Calculated properties

crystal	symmetry	case	experiment	method	result
monoclinic titanium zirconium molybdenum silicide (Ti₂ZrMoSi₄)	Pm	-	-	LDA	near-Fermi-level density of states (DOS, window half-width ≈ 0.2 eV) 0.577 states/eV per atom
orthorhombic In₃Ga₂P₃As₂	Imm2	-0.5% (001) biaxial strain	-	PBEsol	mean atomic volume 24.1 Å3/atom
magnesium oxide (MgO)	-	-1.5% (111) biaxial strain	unstrained MgO (Fm-3m): volume = 9.35 Å³/atom (300 K, diffraction)	PBEsol	mean atomic volume 9.1 Å3/atom
orthorhombic tin lead oxide (Sn₉Pb₃O₁₆)	C222	-	-	r²SCAN	hole effective mass (harmonic mean over directions) 0.942 m_0